First-principles data

| Crystal | Space group | Case | Functional | Remark | Highest optical phonon frequency at Γ [cm⁻¹] | experiment |
|---|---|---|---|---|---|---|
| zinc blende BP | F-43m, cubic | -1.6% uniaxial strain along [001] | GFN1-xTB (tight binding) | without LO-TO splitting | 791 | unstrained BP (zinc blende, F-43m): highest zone-centre phonon 794 cm⁻¹ (300 K, Raman scattering) |
| ordered Ge0.75Sn0.25Te | I-42m, tetragonal | - | DFT (r2SCAN) | doubtful: it relaxed to a cell whose proportions differ from the given one's by over 8%; without LO-TO splitting | 144 | - |
| Y2Ir2In | Immm | +3% biaxial strain in the (100) plane, other dimensions held | DFT (r2SCAN) | without LO-TO splitting | 162 | - |
| B19 MoIr | Pmma, orthorhombic | -1% biaxial strain in the (001) plane | DFT (PBEsol) | without LO-TO splitting | 228 | - |